When the (010) surface of VWCo2Si2 (Pmc21) (6.8 Å film) is calculated with DFT-PBEsol, the WF is 4.6 eV. When a (110) film of RuTi (about 9 Å thick, with Rh for the outermost Ru) is calculated with DFT (LDA), the WF is 4.8 eV. We ran DFT-PBEsol on a (11-20)-oriented surface of NiAl (R-3m, #166) (d_slab = 4.1 Å) and found that its WF is 4.4 eV. Experimentally, NiAl (Pm-3m) has a work function of 4.8 eV (single crystal, (110) face). When a (010)-oriented surface of NbWGeSi3 (Amm2, #38) (d_slab = 9.2 Å) is calculated with optB88-vdW, the WF is 4.2 eV. When a (11-20)-oriented film of HgIn (thickness ~7 Å, Tl replacing the outermost Hg atoms) is calculated with DFT-PBE, the WF is 3.7 eV. When a (001)-oriented surface of δ′-Ti2N (I41/amd, #141) (d_slab = 11.0 Å) is calculated with DFT-PBE, the WF is 3.5 eV. When a (10-10)-oriented film of SrIn2 (thickness ~9 Å, Hg replacing the outermost In atoms) is calculated with DFT-PBEsol, the WF is 4.0 eV. We ran DFT-PBEsol on a (110)-oriented surface of HfTi2N3 (I4/mmm, #139) (d_slab = 4.3 Å) and found that its WF is 2.5 eV. When a (110)-oriented surface of IrCuAl2 (P4/mmm, #123) (d_slab = 10.5 Å) is calculated with DFT-PBE, the WF is 4.7 eV. When a (11-20)-oriented surface of HfNbN2 (P-3m1, #164) (d_slab = 6.0 Å) is calculated with DFT-PBE, the WF is 3.5 eV. We ran DFT-PBE on a (110)-oriented surface of TiRuAgAl (F-43m, #216) (d_slab = 6.6 Å) and found that its WF is 4.4 eV. We ran DFT-r2SCAN on a (11-20)-oriented surface of ordered Sc0.25In0.5Ga0.25N (R-3m, #166) (d_slab = 6.4 Å) and found that its WF is 4.7 eV. When a (11-20)-oriented surface of Ag5In3 (P-3m1, #164) (d_slab = 6.2 Å) is calculated with DFT (LDA), the WF is 4.2 eV. We ran DFT-PBEsol on Zn substituting for Ga in a sheet of InGa2Al3Te6 (1 in every 6 substituted) (remark: doubtful) and found that its WF is 4.7 eV. We ran DFT-PBEsol on a (001)-oriented surface of Ti3Sn (Cmcm, #63) (d_slab = 9.4 Å) and found that its WF is 4.4 eV. We ran r2SCAN+SOC on a 2D slab of TaMo3Se8 (Cm, #8) (2-layer) and found that its WF is 5.5 eV. When Zn substituting for Ga in a sheet of GaSe (1 in 18) is calculated with DFT-PBE (remark: doubtful), the WF is 5.5 eV. We ran DFT (LDA) on a (10-10)-oriented surface of VTaC2 (R-3m, #166) (d_slab = 3.5 Å) and found that its WF is 4.0 eV. We ran DFT-PBEsol on a (001) film of In (about 12 Å thick) and found that its WF is 4.0 eV. When a (11-20)-oriented surface of MoSi3C4 (P3m1, #156) (d_slab = 7.8 Å) is calculated with DFT-PBE, the WF is 4.8 eV. We ran DFT-PBE on a (11-20)-oriented surface of IrPd2NiSi2 (P3m1, #156) (d_slab = 5.9 Å) and found that its WF is 4.8 eV. We ran DFT-PBEsol on a (100)-oriented surface of Nb2Mo3 (C2/m, #12) (d_slab = 6.5 Å) and found that its WF is 4.1 eV. When a (0001) film of K (about 8 Å thick, with Na for the outermost K) is calculated with r2SCAN+D3(BJ), the WF is 2.7 eV. When a (11-20)-oriented surface of CoCu (R-3m, #166) (d_slab = 4.9 Å) is calculated with DFT-PBE, the WF is 3.8 eV. We ran DFT-PBEsol on a (001)-oriented surface of orthorhombic NiSi (Pnma, #62) (d_slab = 5.5 Å) and found that its WF is 4.3 eV. Measurements on NiSi (Pnma) find a work function of 4.82 eV. When Cl substituting for Se (6-fold site) in a sheet of Bi2Se3 (with 8.33% chlorine and +1% equibiaxial strain in the sheet plane) is calculated with SCAN, the WF is 4.6 eV. We ran DFT-PBEsol on a (110)-oriented surface of body-centered cubic V (d_slab = 8.5 Å) and found that its WF is 4.9 eV. Measurements on V (Im-3m) find a work function of 4.1 eV (W0 in W = W0 + alpha T, extrapolated to 0 K, thermionic emission). When a 2D slab of VSe2 is calculated with DFT-PBE, the WF is 5.0 eV. When a 2D slab of SnMoS4 (Cm, #8) (2-layer) is calculated with DFT (LDA), the WF is 6.0 eV. We ran PW91 on a (010)-oriented surface of MnFe3 (Cmmm, #65) (d_slab = 3.9 Å) (remark: doubtful) and found that its WF is 4.6 eV. We ran DFT-PBE on a (010)-oriented surface of ordered NiGe0.5Si0.5 (P21/m, #11) (d_slab = 5.1 Å) and found that its WF is 4.3 eV. We ran DFT (LDA) on a (010)-oriented surface of TiSi (Cmmm, #65) (d_slab = 10.3 Å) and found that its WF is 3.9 eV.